First-principles data

compound; symmetry; case; functional; result; experiment
B1 ScS; -; (001) plane strained biaxially by +2%; DFT-LDA; minimum optical phonon frequency ω_min at the Γ point (imaginary modes negative) 294.5 cm⁻¹; -
AlIn5As6; #156; -; DFT-LDA; "unit-cell edge length a 4.223 Å; unit-cell edge length c 20.70 Å; volumetric mass density 5.457 g cm⁻³; average nearest-neighbour interatomic distance 2.568 Å; d_min(In–first shell) 2.599 Å; longest In bond length in the first coordination shell 2.625 Å"; -
ZrTi2SrO6; #123; external pressure of 16 GPa; DFT (r2SCAN); mean atomic volume 10.8 Å3/atom; -
VTa3O10; #38; (001)-plane biaxial strain: +1.6%, cell clamped out of plane; DFT (r2SCAN); avg. in-plane stress (+ = tension) 3.279 GPa; -
MgGeN2; R3m; +1.6% biaxial strain in the (0001) plane, other dimensions held; DFT (PBEsol); minimum optical phonon frequency ω_min at the Γ point (imaginary modes negative) 156.3 cm⁻¹; -
Ga5Ca; #216; external pressure of 0.5 GPa; r²SCAN+D3(BJ); electronic density of states at the Fermi level N(E_F) 0.569 states/eV per atom; -
NbScO4; #65; +1.2% [100]/[001] shear strain; DFT (r2SCAN); theoretical band gap 2.55 eV; unstrained NbScO4 (monoclinic wolframite-type, P2/c): band gap = 4.8 eV (powder, UV-vis diffuse reflectance)
CrN; #139; +1.2% [100]/[001] shear strain; DFT (PBEsol); "average nearest-neighbour interatomic distance 2.031 Å; d_min(N–first shell) 2.031 Å; longest N bond length in the first coordination shell 2.039 Å"; -